Task: estimate the r2SCANh result for Heusler Pd2HfIn.
Answer: volume per atom 17.4 Å3/atom

In experiments on ZnSe (F-43m), the zone-centre TO phonon is 207 cm⁻¹ (zincblende, 298 K, Raman scattering).
Q: What does PET-OMat, harmonic, on a structure that the potential relaxed and DFT didn't give for zinc-blende ZnSe (space group F-43m)?
A: The TO phonon frequency at Γ is 195 cm⁻¹.

Task: estimate the r2SCAN+D4 result for orthorhombic K3SbS4 (remark: the highest polar mode's).
Answer: TO phonon frequency at Γ 375 cm⁻¹

As measured, Tl3PS4 (Pnma) has a volume of 26.53 Å³/atom (diffraction).
Q: What does PBE+D3 give for Tl3PS4 (space group Pnma) (remark: D3 may have made this false)?
A: The volume per atom is 28.8 Å3/atom.

In experiments on ScCl3 (R-3), a = 6.38, c = 17.79 Å (hexagonal).
Q: What does PBE give for ScCl3 (space group R-3)?
A: The cell length a is 6.488 Å and the unit-cell parameter c is 20.394 Å.

Q: What does vdW-DF-cx give for spinel Co3S4?
A: The Co spin magnetic moment ms is 0.00 Bohr magnetons.

When Sn2Ta2O7 (Fd-3m) is measured, a = 10.475 Å (pyrochlore, powder).
Q: What does optB88-vdW give for Sn2Ta2O7 (space group Fd-3m, #227)?
A: The cell length a is 10.692 Å.

In the lab, FeGe (P213) shows a volume of 12.89 Å³/atom (diffraction).
Task: estimate the PBE result for hexagonal FeGe (space group P6/mmm).
Answer: volume per atom 14.4 Å3/atom

Task: estimate the r2SCAN+D3 result for cubic Laves phase LaRu2.
Answer: magnetic moment per atom 0.10 μB/atom

Experiment gives Cr3Si (Pm-3n) a C44 of 128.7 GPa (single crystal, ultrasonic wave speeds).
Task: estimate the optB86b-vdW result for A15 Cr3Si.
Answer: c33 497 GPa, c44 144 GPa and c66 144 GPa

Experimentally, K2Ca(CO3)2 (R-3m) has a bulk modulus of 48.8 GPa (single crystal, 298 K, single-crystal synchrotron XRD in helium to 6 GPa).
Q: What does revTPSS, Reuss's bound, as under hydrostatic pressure give for K2Ca(CO3)2 (space group R-3m, #166)?
A: The incompressibility is 37 GPa.

In experiments on CdTe (F-43m), the band gap is 1.44 eV (β, 300 K).
Task: estimate the evGW0 result for CdTe (geometry: r2SCAN-rVV10).
Answer: calculated minimum direct band gap 1.89 eV

Q: What does r2SCAN+D4 give for MoF5 (space group C2/m, #12)?
A: The magnetic moment per atom is 0.00 μB/atom.

Q: What does PBE+U give for spinel HgCr2Se4?
A: The ΔEf is -0.52 eV atom⁻¹.

Q: What does RPBE give for Fe2(SeO3)3 (space group P63/m)?
A: The Fe spin magnetic moment ms is 3.69 Bohr magnetons.

Experimentally, YAl3(BO3)4 (R32) has a = 9.285, c = 7.23 Å (huntite-type trigonal, 300 K, hexagonal setting, powder X-ray diffraction).
Task: estimate the LDA result for YAB (YAl3(BO3)4).
Answer: cell length a 9.227 Å and unit-cell parameter c 7.115 Å